Task: estimate the PBEsol result for a neutral germanium vacancy (next to 1 Pd and 3 Pt) in PtPdGe₄ (R3̄m) (24-atom cell).
Answer: density of states within about 0.4 eV of the Fermi level 0.393 states/eV per atom

Task: estimate the LDA result for the zinc-blende cadmium selenide (110) surface (F4̄3m) (6.5 Å film).
Answer: electron affinity 4.2 eV
As measured, CdSe (wurtzite, P63mc) has an electron affinity of 4.95 eV (300 K).

Task: estimate the PBEsol+D3(BJ) result for BaMgAgGe₂ (I4̄m2).
Answer: density of states within about 0.4 eV of the Fermi level 0.283 states/eV per atom

Task: estimate the MACE-MPA-0 (machine-learned potential) result for Sc₂Ni₃SnGe (Pm).
Answer: shear modulus (Hill average) 52.56 GPa, Young's modulus (Hill average) 137.7 GPa, highest zone-centre vibration of the computed cell 279.9 cm⁻¹, energy of mixing from Sc2Ni3Sn2 and Sc2Ni3Ge2 in the R3m structure 12.05 meV/atom, Poisson's ratio (Hill average) 0.310 and longitudinal speed of sound in a polycrystal 5.312 km/s

Q: What does MS0 give for the (11-20) surface of In3Ga2As4Sb (R3m) (8.5 Å film)?
A: The ionization energy is 5.0 eV.

Task: estimate the PBEsol result for substitutional manganese on the copper site in Cu₂TlAlSe₄ (I4̄2m) (1 in 8) (remark: doubtful: the moment doesn't fit the electron count, so bands are partly filled on this k-mesh).
Answer: net spin moment of the cell 4.52 μB and largest spin moment on one atom 4.068 μB

Q: What does HSE06 give for the PtSbAs (001) surface (P2₁/c) (9.4 Å film)?
A: The density of states within about 0.2 eV of the Fermi level is 0.208 states/eV per atom.

Task: estimate the PET-MAD-S 1.6 (machine-learned potential) result for substitutional antimony on the phosphorus site in Sc₆P₂S₃O (P1̄) (1 in 6).
Answer: substitution energy 2.4 eV

Task: estimate the HSE06 result for the Hf₄RhCu (101) surface (P4/mmm) (12.2 Å film).
Answer: calculated band gap 0.0 eV

Task: estimate the HSE06 result for Sc₂Rh₃Ga (P3̄m1).
Answer: density of states within about 0.4 eV of the Fermi level 0.173 states/eV per atom

Task: estimate the HISS+SOC result for ZnGa4As4S (R3m).
Answer: calculated band gap 1.6 eV

Q: What does r²SCAN give for a neutral copper vacancy in CaCuIn₄ (P2₁/m) (24-atom cell, from the pure elements)?
A: The formation energy is 0.3 eV.

Task: estimate the HSE06 result for S substituting for Se (site 2 of 2) in MgSe (Pmmn) (8.33% S).
Answer: lattice constant a 4.212 Å, lattice constant b 12.93 Å, lattice constant c 6.195 Å, mean distance from the doped site to its 4 nearest neighbours 2.476 Å and change in volume per atom -1.044 %

Task: estimate the PBEsol result for a neutral iodine vacancy in Li₃ClI₂ (Imm2) (30-atom cell).
Answer: net spin moment of the cell 1 μB and largest spin moment on one atom 0.037 μB

Task: estimate the r²SCAN result for a neutral Al vacancy in BaMnAl3 (Pm-3m) (40-atom cell, from the pure elements) (remark: doubtful: the cells may be in different spin or electronic states, so their differences needn't come from the stated change).
Answer: formation energy 1.1 eV

Q: What does mBEEF give for substitutional titanium on the zirconium site in ZrTaV₂Ge₂ (P4mm) (1 in 4)?
A: The density of states within about 0.4 eV of the Fermi level is 0.463 states/eV per atom.

Q: What does PBEsol give for the Ba₂Cu₃BiO₆ (101) surface (P4/mmm) (3.7 Å film)?
A: The surface energy is 0.8 J/m².

Q: What does HSE06 give for YbAgBi (P6₃mc)?
A: The calculated band gap is 0.0 eV.

Task: estimate the HSE06 result for substitutional rubidium on the barium site (6-fold site) in Ba₃MoO₆ (P2₁/c) (1 in 12).
Answer: calculated widest gap near the Fermi level 1.933 eV, calculated gap between filled and empty levels 0.992 eV, net spin moment of the cell 1 μB and largest spin moment on one atom 0.411 μB

Task: estimate the r²SCAN result for the CdZn₃S₂Te₂ (112̄0) surface (P3m1) (10.3 Å film).
Answer: surface energy 0.3 J/m²

Q: What does r²SCAN give for AgAuCuSn (P2₁/m)?
A: The shortest distance between two atoms is 2.725 Å.

Q: What does r²SCAN give for TiRu₂NiSi₂ (P4mm)?
A: The lattice constant a is 2.895 Å, the lattice constant c is 9.117 Å, the density is 7.928 g/cm³, the mean distance to the nearest neighbour is 2.489 Å and the mean distance from Si to its 14 nearest neighbours is 2.682 Å.

Task: estimate the PBEsol result for low-cristobalite aluminium phosphate (C222₁).
Answer: volume 15 Å³ per atom
As measured, AlPO4 (P3121) has a volume of 12.86 Å³/atom (diffraction).

Q: What does PET-OMat-S (machine-learned potential) give for the La₃NPBi (010) surface (P2₁/m) (8.6 Å film)?
A: The surface energy is 0.8 J/m².

Task: estimate the PBEsol result for Zr₆AgIn (Pm3̄).
Answer: density of states within about 0.4 eV of the Fermi level 0.955 states/eV per atom

Task: estimate the HSE12s result for Ru₂NiCuAl₄ (Cm).
Answer: density of states within about 0.4 eV of the Fermi level 0.211 states/eV per atom

Task: estimate the PET-OMat-S+D3(BJ) (machine-learned potential) result for a neutral aluminum vacancy (site 1 of 4) in ordered Sc₀.₂Al₀.₈N (Cm) (50-atom cell, from the pure elements).
Answer: formation energy 9.4 eV

Task: estimate the B3PW91 result for Hf substituting for V in Mg3V2O8 (Cmce) (1 in 4).
Answer: calculated widest gap near the Fermi level 3.487 eV, calculated gap between filled and empty levels 0.859 eV, net spin moment of the cell 1 μB and largest spin moment on one atom 0.335 μB
Experimentally, undoped Mg3V2O8 (Cmce) has an optical gap of 3.85 eV (fundamental absorption boundary, optical absorption).

Task: estimate the MS0 result for Hg substituting for In (4-fold site) in MgMnIn4S8 (R3m) (1 in 8) (remark: not the ground state).
Answer: density of states within about 0.4 eV of the Fermi level 0.124 states/eV per atom, spin polarisation near the Fermi level 99.75 %, net spin moment of the cell 9 μB and largest spin moment on one atom 4.337 μB

Task: estimate the r²SCAN result for the NbCo₅ (100) surface (Cmmm) (5.3 Å film).
Answer: work function 4.4 eV

Q: What does r²SCAN give for substitutional gallium on the silicon site in Sc₂Ni₂Si (Immm) (25% Ga)?
A: The density of states within about 0.4 eV of the Fermi level is 0.691 states/eV per atom.

Task: estimate the OFR2 result for substitutional tungsten on the platinum site in Ti₃Pt (Pm3̄n) (1 in 8).
Answer: density of states within about 0.4 eV of the Fermi level 1.287 states/eV per atom